Ag2ScBO4 in No. 82, +3.6% shear strain between [100] and [001] by optB88-vdW → computed band gap 1.01 eV
W3MoRh2 in Fmm2 by HSE → computed band gap 0.00 eV
TiGeSi2O8 in No. 71, -0.8% biaxial strain in the (001) plane by MVS → computed band gap 2.27 eV
TaVSi in Imma by HSE → computed band gap 0.00 eV
BaSrLa2Au8 in No. 71 by GGA-PBEsol → computed band gap 0.00 eV
SrLa2O2F4 in I4/mmm by HSE → computed band gap 4.46 eV
Cs2Sb2STe3 in No. 1 by HSE → computed band gap 1.90 eV
Li2InGaSe4 in No. 82, at 3 GPa by r2SCAN+D4 → computed band gap 2.58 eV
BaCaZnSb2 in No. 36 by PBE0 → computed band gap 1.16 eV
InAl4BP6 in No. 156 by GGA-PBEsol → computed band gap 0.31 eV
YScPdZn in No. 38 by r2SCAN+SOC → computed band gap 0.00 eV
InGaAl2N4 in No. 12 by HSE → computed band gap 3.45 eV
CaMgSe2 in P4/mmm by PBE0 → computed band gap 2.80 eV
chalcopyrite GaAlAs2 in I-42d by B1WC → computed band gap 2.07 eV
Sr6TiO8 in No. 225 by HSE → computed band gap 4.75 eV
alpha-AgGaO2 in No. 166, +3% shear strain between [11-20] and [0001] by GLLB-SC → computed band gap 1.60 eV [expt.: unstrained AgGaO2 (R-3m): optical gap = 2.38 eV (optical onset)]
anti-CdI2-type Ti2O in No. 164, +2% uniaxial strain along [1-100] by HISS → computed band gap 0.00 eV
InSe in No. 12, +1.5% biaxial strain in the (100) plane, other dimensions held by r2SCAN+rVV10 (remark: doubtful: it relaxed to a cell whose proportions differ from the given one's by over 8%) → computed band gap 1.25 eV [expt.: unstrained InSe (phase not stated): band gap = 1.2 eV (approximate)]
Zn2STe in No. 115, +1.6% uniaxial strain along [001] by GGA-PBEsol → computed band gap 0.83 eV [expt.: unstrained ZnS0.5Te0.5 (alloy): band gap = 2.36 eV]
ScZr2NbO8 in No. 82 by HSE → computed band gap 4.83 eV
cubic BAs, +2% biaxial strain in the (110) plane by r²SCAN → computed band gap 1.23 eV [expt.: unstrained BAs (F-43m): band gap = 1.8 eV (approximate value)]
C49 HfSi2 in No. 63, at 16 GPa by GGA-PBEsol → computed band gap 0.00 eV [expt.: HfSi2 (Cmcm) at ambient pressure: band gap = 0 eV (metallic, no gap)]
Nb2Ge in P4/nmm by PBEsol+DMFT → computed band gap 0.00 eV [expt.: Nb2Ge (phase not stated): band gap = 0 eV (a metal, no gap)]
kesterite-type Cu2ZnGeTe4, +1% biaxial strain in the (110) plane, other dimensions held by HISS → computed band gap 1.02 eV